According to DFT-PBEsol, GaAl3N4 in C2/m (-2% biaxial strain in the (001) plane) has a calculated Eg of 2.96 eV. Experimentally, Al0.75Ga0.25N (alloy, wurtzite, P63mc) has a band gap of 5.25 eV (film, 300 K, deep-UV photoluminescence). At the DFT-PBEsol level, rhombohedral elemental bismuth (+4.5% shear strain between [1-100] and [0001]) shows a calculated Eg of 0.00 eV. Experimentally, unstrained Bi (R-3m) has a smallest direct gap of 0.01 eV (semimetal, gap at L point, approximate). According to HSE06@PBE, LaLuAl2O6 in P4/mmm (at 2.5 GPa) has a calculated Eg of 4.96 eV. At the MS2 level, SiGeO4 in Cmmm (+3% uniaxial strain along [001]) shows a calculated Eg of 2.77 eV. At the DFT-r2SCAN level, orthorhombic MoTaGeSi₃ in Amm2 (+1.5% biaxial strain in the (001) plane) shows a calculated Eg of 0.00 eV. At the DFT-PBE level, rhombohedral NbHfO₄ in R-3m (+2.4% uniaxial strain along [0001]) shows a calculated Eg of 0.00 eV. At the DFT-PBE level, orthorhombic Al₇Cu₄CoIr₄ in Cmm2 (-2.25% biaxial strain in the (100) plane) shows a calculated Eg of 0.00 eV. At the rev-vdW-DF2 level, monoclinic ZrBr₄ (zirconium(IV) bromide) in P2/c (-1.5% biaxial strain in the (001) plane) shows a calculated Eg of 2.65 eV. At the DFT-HSE06 level, B1 lanthanum mononitride shows a calculated Eg of 0.81 eV. At the GW (G₀W₀@PBE) level, trigonal ordered In₀.₅Ga₀.₅N in P3m1 (+1% biaxial strain in the (0001) plane) shows a calculated Eg of 0.50 eV. Experimentally, In0.5Ga0.5N (alloy, wurtzite, P63mc) has a band gap of 1.75 eV (film, 295 K, optical absorption). At the RPBE level, NiAl5 in C2/m shows a calculated Eg of 0.00 eV. According to DFT-HSE06, orthorhombic TaLaPb₂O₆ in Pmm2 has a calculated Eg of 2.83 eV. According to RPBE, Cd6S3SeTe2 in P3m1 has a calculated Eg of 0.24 eV. At the DFT-PBEsol level, rhombohedral Ti₂CSi in R-3m (-1.6% biaxial strain in the (0001) plane) shows a calculated Eg of 0.00 eV. According to DFT-PBEsol, orthorhombic NiPdPtFe in Cmmm has a calculated Eg of 0.00 eV. At the DFT-PBE level, monoclinic WHfO₅ in Pm (-3% biaxial strain in the (010) plane) shows a calculated Eg of 0.00 eV. According to mBJ, Ba3Sn2 in P43212 (-1.5% uniaxial strain along [001]) (remark: doubtful: the k-points may have missed a band edge, or a crossing of bands) has a calculated Eg of 0.70 eV. At the DFT (LDA) level, trigonal ordered W₀.₅Mo₀.₅S₂ in P-3m1 (-3% biaxial strain in the (0001) plane) shows a calculated Eg of 0.79 eV. In the lab, unstrained W0.5Mo0.5S2 (alloy, P63/mmc) shows a band gap of 1.4 eV (photoluminescence at ambient conditions). At the DFT-PBE level, orthorhombic NiFeB₂ in Amm2 (+2.4% biaxial strain in the (001) plane, other dimensions held) shows a calculated Eg of 0.00 eV. According to DFT (LDA), a two-dimensional crystal of GaI₃ (gallium(III) iodide) has a calculated Eg of 1.25 eV. According to GW (G₀W₀@PBE), hexagonal HfSiO₄ (hafnium(IV) silicate) in P-6m2 has a calculated Eg of 7.04 eV. In the lab, HfSiO4 (amorphous) shows a band gap of 6.0 eV. According to DFT-PBEsol, Ni2GeSi in P21 (+1.2% biaxial strain in the (001) plane) has a calculated Eg of 0.00 eV. At the DFT-HSE06 level, orthorhombic Zr₂SrBaO₆ in Amm2 shows a calculated Eg of 4.82 eV. According to rev-vdW-DF2, hexagonal TiSe (titanium(II) selenide) in P6₃/mmc (-2.4% biaxial strain in the (0001) plane) has a calculated Eg of 0.00 eV. According to DFT-PBE, rhombohedral VZrC₂ in R-3m (on the lattice of TiVC2) has a calculated Eg of 0.00 eV. At the DFT-r2SCAN level, trigonal Ga₂BAs₃ in P3m1 (-1% biaxial strain in the (0001) plane) shows a calculated Eg of 0.39 eV. According to HSE06@PBE, alpha-cristobalite GeO2 in P41212 has a calculated Eg of 5.35 eV. In the lab, GeO2 (rutile, P42/mnm) shows a band gap of 4.68 eV (10 K, optical absorption). At the MS2 level, monoclinic In₂SiGeO₇ in Cm shows a calculated Eg of 2.79 eV. At the HSE03 level, rhombohedral InAlO₃ in R-3c shows a calculated Eg of 3.26 eV. According to PBE0, orthorhombic HgCuAgI₄ in P222 (+2.4% biaxial strain in the (100) plane) has a calculated Eg of 1.60 eV. According to GW (G₀W₀@PBE), hexagonal ScInO₃ in P6₃/mmc has a calculated Eg of 3.35 eV. At the DFT-HSE06 level, WSnS4 in P-6m2 (-1.2% biaxial strain in the (0001) plane) shows a calculated Eg of 0.57 eV.